Calculated properties

crystal  space group  system  functional  remark  result  experiment
hcp rhenium  P6_3/mmc, #194  -  HSE06  -  computed band gap 0.00 eV  band gap = 0 eV (a metal, no gap)
Ag3Au5  Amm2, #38  -  HSE06  -  bulk modulus 122 GPa  -
RbLi2SbBr6  R-3, #148  +1.6% biaxial strain parallel to (0001), zero out-of-plane strain  HSE06  -  lowest optical phonon at the zone centre (negative if imaginary) 35.11 cm⁻¹  -
Y2Mn2CoNiGe4  C222, #21  -  PBEsol  -  volume 15.9 Å³ per atom  -
PSF3  Pmn21  -  HSE06+D3  doubtful: two programs disagree under rVV10  lattice constant a 6.821 Å; lattice constant c 4.850 Å  -
KScS2  R-3m, #166  -  r2SCAN  -  volume 23.0 Å³ per atom  volume = 22.76 Å³/atom (292 K, diffraction)
barium zincate (BaZnO2)  P3_121, #152  under uniaxial strain of -3% in the [1-100] direction, other dimensions fixed  PET-MAD-S 1.6 (machine-learned potential)  -  energy relative to the unstrained cell 6.648 meV/atom; uniaxial stress, positive in tension -4.330 GPa  -
ordered Al0.2Sc0.6Ga0.2N  R3m, #160  -  PET-OMat-S (machine-learned potential)  -  energy of formation -1.39 eV per atom  -
Ba2Pd2Ag  C2/m, #12  -  HSE06  -  density of states within about 0.4 eV of the Fermi level 0.374 states/eV per atom; highest zone-centre vibration of the computed cell 126.2 cm⁻¹  -
ordered Ti0.5Zr0.5SnSb  P4mm, #99  -  r2SCAN  -  lowest optical phonon at the zone centre (negative if imaginary) 72.85 cm⁻¹  -
Sr3Zn3Bi2AsH3  R3  -  PBEsol  doubtful  mean electronic relative permittivity 13.10; long-wavelength refractive index (mean over directions) 3.619  -
Ca10CuAg  I4/mmm, #139  -2.4% (110) biaxial strain  HISS  -  computed band gap 0.00 eV  -
Ba2CoAl  R3m, #160  constrained to the Ba2CoGa lattice  HSE06  -  lowest optical phonon at the zone centre (negative if imaginary) 28.94 cm⁻¹  -
ordered LaCuGe0.5Sn0.5  P-6m2, #187  -  PET-OMat-S (machine-learned potential)  -  volume 23.6 Å³ per atom  -
monoclinic AgCNS  -  -  MN15  -  computed smallest direct gap 5.615 eV  -
PbGe  P3m1  -  r2SCAN  -  computed band gap 0.00 eV  -
CaSnS2  P4/mmm, #123  -3% (001) biaxial strain  PBEsol  -  volume 21.9 Å³ per atom  -
YScAu2Ge2  P3m1, #156  -  HSE06  doubtful: it includes the strain energy of another functional's geometry  energy of formation -0.86 eV per atom  -
CaPdRuSiGe  C2221  -  rev-vdW-DF2  -  bulk modulus 108 GPa  -
indium phosphate (InPO4)  I4_1/amd, #141  -  SevenNet-0+D3(BJ) (machine-learned potential)  -  energy of formation -2.10 eV per atom  -
BaSrN2Cl  P-1, #2  -  PBEsol  -  density of states within about 0.4 eV of the Fermi level 0.391 states/eV per atom; shear modulus (Hill average) 21.66 GPa; Young's modulus (Hill average) 56.12 GPa; highest zone-centre vibration of the computed cell 1302 cm⁻¹; energy of mixing from Sr2N2Cl and Ba2N2Cl in the C2/c structure 10.25 meV/atom; Poisson's ratio (Hill average) 0.295  -
Na3Au2I  P4/mmm, #123  -  PBEsol  -  volume 24.3 Å³ per atom  -
MgSbSe2Br  C2/m  -  HSE06  -  energy of formation -0.93 eV per atom  -
Sr3ZrAl2O9  P-3m1, #164  -  r2SCAN  -  density of states within about 0.4 eV of the Fermi level 0.540 states/eV per atom  -